{"formula": "B3 BeTe", "xc": "AFQMC", "volume [Å³ per atom]": 22.3}
{"formula": "PdAl2F6", "sg": "No. 225", "xc": "GGA-PBEsol", "remark": "doubtful: two programs disagree under PBEsol", "volume [Å³ per atom]": 15.3}
{"formula": "AgCu2AsSe4", "sg": "I-42m", "xc": "HISS", "volume [Å³ per atom]": 22.8}
{"formula": "Pb2MgSnTe4", "sg": "No. 160", "xc": "r²SCAN", "volume [Å³ per atom]": 32.2}
{"formula": "TaW3", "sg": "No. 71", "case": "+2% (001) biaxial strain", "xc": "PET-OMAD-S (machine-learned potential)", "volume [Å³ per atom]": 16.4}
{"formula": "MgGa2PbN4", "sg": "I-42m", "xc": "PET-OMAD-S+D3(BJ) (machine-learned potential)", "volume [Å³ per atom]": 12.8}
{"formula": "AuTeH", "sg": "No. 2", "xc": "HSE06+D3(BJ)", "volume [Å³ per atom]": 22.4}
{"formula": "Re2MoS5Te", "sg": "Cm", "xc": "r2SCAN+D3(BJ)", "volume [Å³ per atom]": 19.2}
{"formula": "Mg6HfZr2In3", "sg": "C2/m", "xc": "HSE", "volume [Å³ per atom]": 21.3}
{"formula": "FePtMnNi5", "sg": "No. 123", "xc": "GGA-PBEsol", "volume [Å³ per atom]": 11.4}
{"formula": "ordered Sr0.5Ca0.5F", "sg": "No. 166", "xc": "HSE", "volume [Å³ per atom]": 23.3}
{"formula": "ZrSe3", "sg": "No. 11", "xc": "r2SCAN+D3(BJ)", "volume [Å³ per atom]": 24.0, "experiment": "volume = 23.89 Å³/atom (diffraction)"}